{"formula": "intermetallic GaAl(100)", "sg": "Aem2, no. 39", "case": "4.6-Å-thick slab", "xc": "DFT (PBEsol)", "calculated band gap [eV]": 0.00}
{"formula": "tetragonal CaTiO3", "sg": "I4/mcm, no. 140", "xc": "DFT (PBE)", "calculated band gap [eV]": 2.40, "expt.": "CaTiO3 (Pnma): band gap 3.3 eV (powder, diffuse reflectance)"}
{"formula": "C(110)", "sg": "Fd-3m, no. 227", "case": "5.0 Å thick hydrogen-passivated film", "xc": "HSE06@PBE", "calculated band gap [eV]": 3.18, "expt.": "C (diamond, Fd-3m): band gap 5.47 eV (undoped)"}
{"formula": "akimotoite (MgSiO3)", "sg": "R-3, no. 148", "xc": "PBE0@PBE", "calculated band gap [eV]": 8.31, "expt.": "MgSiO3 (enstatite, Pbca): band gap 8.8 eV (300 K, normal-incidence specular reflectance)"}
{"formula": "MgO", "sg": "Fm-3m", "case": "(001) surface, 4.3 Å film", "xc": "hybrid DFT (HSE06)", "calculated band gap [eV]": 4.68, "expt.": "bulk MgO (magnesia, Fm-3m): band gap 7.8 eV"}
{"formula": "La3Mg", "sg": "Pm-3m", "case": "(111) surface, 8.7 Å film", "xc": "DFT (PBE)", "calculated band gap [eV]": 0.00}
{"formula": "Bi2Sb2S3Te3", "sg": "Cm, no. 8", "xc": "hybrid DFT (HSE06)", "calculated band gap [eV]": 0.34}
{"formula": "zincblende GaAs(110)", "sg": "F-43m, no. 216", "case": "16.0-Å-thick slab", "xc": "revPBE", "calculated band gap [eV]": 0.94, "expt.": "bulk GaAs (F-43m): band gap 1.43 eV (bulk)"}
{"formula": "α-cristobalite GeO2(001)", "sg": "P4_12_12, no. 92", "case": "9.1-Å-thick slab", "xc": "DFT (PBE)", "calculated band gap [eV]": 2.08, "expt.": "bulk GeO2 (rutile, P42/mnm): band gap 4.68 eV (10 K, optical absorption)"}
{"formula": "bulk Janus 3R-MoSSe", "case": "two-dimensional crystal, layer count 2", "xc": "DFT (PBE)", "calculated band gap [eV]": 0.78, "expt.": "MoSSe (Janus 1H monolayer, P3m1): optical gap 1.75 eV (monolayer, 77 K, photoluminescence)"}
{"formula": "zincblende CdTe(110)", "case": "6.9-Å-thick slab", "xc": "DFT (r2SCAN)", "calculated band gap [eV]": 1.96, "expt.": "bulk CdTe (sphalerite, F-43m): band gap 1.5 eV (at Γ)"}
{"formula": "ZrSnS2Se2", "sg": "Pm", "xc": "hybrid DFT (HSE06)", "calculated band gap [eV]": 0.00}
{"formula": "clausthalite (PbSe)", "xc": "hybrid DFT (HSE06)", "calculated band gap [eV]": 0.88, "expt.": "band gap 0.26 eV (rocksalt, direct)"}
{"formula": "Cd2Zn2S3Te", "sg": "P3m1", "case": "(11-20) surface, 10.1 Å film", "xc": "PBE0+D3(BJ)", "calculated band gap [eV]": 2.74}
{"formula": "hafnium tin oxide HfSnO4", "sg": "P2_1/m, no. 11", "xc": "DFT (PBEsol)", "calculated band gap [eV]": 2.33}
{"formula": "orthorhombic tridymite (SiO2)", "sg": "C222_1, no. 20", "xc": "PBE+D3", "calculated band gap [eV]": 5.62, "expt.": "SiO2 (amorphous): band gap 8.9 eV (approximate)"}
{"formula": "tetragonal LaNbO4(001)", "case": "11.5-Å-thick slab", "xc": "HSE06@PBE", "calculated band gap [eV]": 5.92, "expt.": "LaNbO4 (C2/c): optical gap 4.35 eV (from a fit that allows for excitons, at an unstated temperature, by diffuse reflectance, on a powder)"}
{"formula": "CdI2-type HfSe2", "case": "two-dimensional crystal, layer count 2", "xc": "DFT (LDA)", "calculated band gap [eV]": 0.36, "expt.": "bulk HfSe2 (CdI2 type, P-3m1): band gap 1.13 eV (indirect, optical absorption)"}
{"formula": "Sn2Sb2Se5", "sg": "Cm, no. 8", "xc": "DFT (LDA)", "calculated band gap [eV]": 0.00}
{"formula": "B2NP", "sg": "R3m, no. 160", "xc": "DFT (LDA)", "calculated band gap [eV]": 0.15}
{"formula": "intermetallic TaNbRu2(100)", "sg": "P2/m, no. 10", "case": "13.5-Å-thick slab", "xc": "DFT (r2SCAN)", "calculated band gap [eV]": 0.00}
{"formula": "Li2O", "sg": "Fm-3m", "case": "(111) surface, 7.9 Å film", "xc": "HSE06@PBE", "calculated band gap [eV]": 4.29, "expt.": "bulk Li2O (Fm-3m): band gap 8.0 eV (single crystal)"}
{"formula": "lithium bismuth chloride LiBiCl4", "sg": "C2/m, no. 12", "case": "two-dimensional crystal, layer count 2", "xc": "PBE+D3(BJ)", "calculated band gap [eV]": 2.87}
{"formula": "o-HfO2(100)", "sg": "Pca2_1, no. 29", "case": "5.2-Å-thick slab", "xc": "DFT (r2SCAN)", "remark": "doubtful: the cells may differ in a second way, such as a distortion that only some of them made, so their differences needn't come from the stated change", "calculated band gap [eV]": 4.55, "expt.": "bulk HfO2 (monoclinic, P21/c): band gap 6.0 eV (approximate)"}
{"formula": "magnesium cadmium selenide MgCdSe2", "sg": "I-42d, no. 122", "case": "(110) surface plane, 12.7-Å-thick slab", "xc": "DFT (PBEsol)", "calculated band gap [eV]": 1.87}
{"formula": "Mg3ICl5", "sg": "P31m, no. 157", "case": "two-dimensional crystal, layer number N = 1", "xc": "DFT (LDA)", "calculated band gap [eV]": 4.95}
{"formula": "tungsten molybdenum silicide WMoSi4", "sg": "Cmmm, no. 65", "xc": "AM05", "calculated band gap [eV]": 0.00}
{"formula": "ruthenium germanide RuGe2", "sg": "Fm-3m, no. 225", "xc": "DFT (LDA)", "calculated band gap [eV]": 0.00}
{"formula": "Si2CGe", "sg": "Pmn21", "case": "(100) surface, 8.1 Å film", "xc": "DFT (PBE)", "calculated band gap [eV]": 0.26}
{"formula": "AlB3P4", "sg": "P-43m, no. 215", "xc": "PBE+D3(BJ)", "calculated band gap [eV]": 0.97}
{"formula": "Hf2S3Se", "case": "sheet", "xc": "hybrid DFT (HSE06)", "calculated band gap [eV]": 1.82}
{"formula": "HfSeTe", "sg": "P3m1, no. 156", "case": "two-dimensional crystal, layer count 5", "xc": "rev-vdW-DF2", "calculated band gap [eV]": 0.00}